Computed values

| Crystal | Space group | Case | Functional | Result | expt. |
|---|---|---|---|---|---|
| NiCuAl4 (210) surface | P4/mmm, #123 | spin polarisation off | r2SCAN | specific surface energy 1.58 J/m² | - |
| ZnGaSbTe | Pmc21 | - | r2SCAN | shear modulus of elasticity 27 GPa; elastic modulus 69 GPa | - |
| Sn3TeSe2 | P21/c, #14 | temperature: 300 | Boltzmann equation in r2SCAN+rVV10 | direction-averaged lattice contribution to the thermal conductivity at 300 K from Boltzmann transport theory at the r2SCAN level 1.04 W m⁻¹ K⁻¹; 300 K lattice thermal conductivity (LTC) in the lowest-κ direction from r2SCAN Boltzmann transport calculations 0.63 W m⁻¹ K⁻¹; κph anisotropy ratio (max/min, 300 K, r2SCAN-BTE) 2.38; mean relative phonon linewidth at 300 K (BTE, r2SCAN) 1.81 %; Wigner coherence term as a fraction of the total lattice thermal conductivity at 300 K (r2SCAN, Boltzmann transport) 11.55 % | - |
| TaP | I41md, #109 | - | r2SCAN | magnetic moment 0.00 μB per atom | - |
| CsCdAlSb2 | Pnma, #62 | - | HSE06+D3 | magnetic moment 0.00 μB per atom | - |
| TiVOs6B16 | P-6m2, #187 | - | r2SCAN | formation energy -0.38 eV atom⁻¹ | - |
| SrSc3Te6 (001) surface | C2/m, #12 | - | PBEsol | workfunction 3.24 eV | - |
| Mg4Sb2S7 | P-1 | no spin | r2SCAN+rVV10 | crystal density 3.58 g/cm^3; atomization energy per atom 3.76 eV atom⁻¹ | - |
| CaGeTe2 | R-3m, #166 | - | HSE06 | calculated E_gap 2.08 eV | - |
| MoSCl | F-43m, #216 | - | r2SCAN+rVV10 | formation energy -1.14 eV atom⁻¹ | - |
| Sn2AsSe | R-3m, #166 | - | PBEsol | shear modulus of elasticity 19 GPa; elastic modulus 51 GPa | - |
| γ-Y2Si2O7 | - | - | r2SCAN | formation energy -3.50 eV atom⁻¹ | - |
| Tl2InAlTe4 | P4/nbm, #125 | - | r2SCAN+rVV10 | magnetic moment 0.00 μB per atom | - |
| NaDyF4 | P1, #1 | - | Boltzmann equation in r2SCAN | Wigner coherence term as a fraction of the total lattice thermal conductivity at 300 K (r2SCAN, Boltzmann transport) 23.00 %; κph anisotropy ratio (max/min, 300 K, r2SCAN-BTE) 1.28; 300 K lattice thermal conductivity (LTC) in the lowest-κ direction from r2SCAN Boltzmann transport calculations 1.93 W m⁻¹ K⁻¹; mean relative phonon linewidth at 300 K (r2SCAN) 3.7 %; average lattice thermal conductivity at 300 K (r2SCAN) 2.15 W m⁻¹ K⁻¹ | - |
| 3R-WS2 | R3m, #160 | - | r2SCAN+D4 | mean atomic volume 18.2 A^3/atom | volume 17.74 Å³/atom (diffraction) |
| TeO2 | Fdd2, #43 | - | HSE06 | mean atomic volume 16.4 A^3/atom | TeO2 (P41212): volume 14.70 Å³/atom (diffraction) |
| Mg2Cu3Zn | R-3m, #166 | - | r2SCAN | formation energy -0.18 eV atom⁻¹ | - |
| SrCdO2 | Pnma | - | r2SCAN | magnetic moment 0.00 μB per atom | - |
| InSiS3 | P-31m, #162 | - | r2SCAN+rVV10 | formation energy -0.73 eV atom⁻¹ | - |
| CdIn5O8 | F-43m, #216 | - | r2SCAN+rVV10 | unscreened plasma frequency along a 2.93 eV; ħω_p,b 2.93 eV; ħω_p,c 2.93 eV; largest principal plasma frequency 2.93 eV | - |
| KHf2SbSe6 | P-31m, #162 | temperature: 600, bands: hse06, doping: 21 | Boltzmann transport at a constant relaxation time (r2SCAN's bands fitted to HSE06's, with spin-orbit coupling) | CRTA Seebeck coefficient α at a p-type doping level of 10²¹ cm⁻³ and 600 K 91 μV/K; hole transport effective mass at 600 K and a carrier density of 10²¹ cm⁻³ 0.95 m0; hole complexity factor at 600 K and p = 10²¹ cm⁻³ 2.2; power factor S²σ at optimal hole doping at 600 K for a relaxation time of 10 fs 38.4 μW/(cm K²); maximum p-type power factor along the best axis at 600 K (τ = 10 fs) 57.5 μW/(cm K²); best-to-worst-axis S²σ ratio at 600 K, at the hole concentration that maximizes the best-axis S²σ 109.7 | - |
| V4Mo2C5 | C2/m | - | PBEsol | magnetic moment 0.00 μB per atom | - |
| HgGaAlGeAs4 | P-421m | - | HSE06 | calculated E_gap 0.86 eV | - |
| Na3Li2SrNbNiAs4 | P1 | - | r2SCAN+rVV10 | crystal density 4.16 g/cm^3; energy above the convex hull of competing phases 35 meV/atom; atomization energy per atom 3.46 eV atom⁻¹ | - |
| ZnWO4 | C2/m, #12 | - | r2SCANh, of the electrons alone, at long wavelengths | Δn 0.263; RI 2.063 | ZnWO4 (P2/c): refractive index 2.19 (single crystal, at 633 nm) |
| Heusler Rh2MnGe | Fm-3m | - | r2SCAN | max. atomic moment 3.87 Bohr magnetons; magnetic polarization J 1.06 T; abs(P(EF)) 86 %; ferromagnetic stabilization energy relative to the lowest competing magnetic order 153 meV per magnetic atom | saturation moment per atom 1.16 μB (L2_1 Heusler) |
| Ca2In13Sb | P4/mmm, #123 | - | r2SCAN+rVV10 | second-highest principal plasma energy divided by the highest 1; α_sol (flat surface) 15 %; luminous transmittance in daylight (10 nm film) 17 %; plasmonic quality factor −ε1/ε2 at 532 nm 2.08; R at 532 nm 85 %; ΔR between polarizations at 532 nm 4 points | - |
| LaInTe | P4/nmm, #129 | - | r2SCAN+rVV10 | shear modulus of elasticity 23 GPa; elastic modulus 61 GPa | - |
| ZnPbP8 (10-1) surface | P21/m, #11 | - | r2SCAN | IP 4.40 eV | - |
| Ti7O9N2 | C2/m, #12 | wavelength: 555, thickness: 200 | r2SCAN | minimum ħω_p over polarizations 1.12 eV; second-highest principal plasma energy divided by the highest 0.30; width of the transparency window above the lowest plasmon 0.00 eV; R at 555 nm 10 %; plasmonic quality factor −ε1/ε2 at 555 nm 0.00; L* 41 | - |
| Mg2SeS | P-4m2, #115 | temperature: 300 | Boltzmann equation in r2SCAN+rVV10 | mean phonon thermal conductivity κph at 300 K calculated using r2SCAN with van der Waals corrections 19.9 W m⁻¹ K⁻¹; 300 K lattice thermal conductivity (LTC) in the lowest-κ direction from r2SCAN Boltzmann transport calculations 16.96 W m⁻¹ K⁻¹; κph anisotropy ratio (max/min, 300 K, r2SCAN-BTE) 1.26; mean relative phonon linewidth at 300 K (BTE, r2SCAN) 0.73 %; Wigner coherence term as a fraction of the total lattice thermal conductivity at 300 K (r2SCAN, Boltzmann transport) 0.38 % | - |
| RuBeSi | Fdd2 | start: r²SCAN | GW (G0W0 from r2SCAN) | calculated E_gap 1.19 eV | - |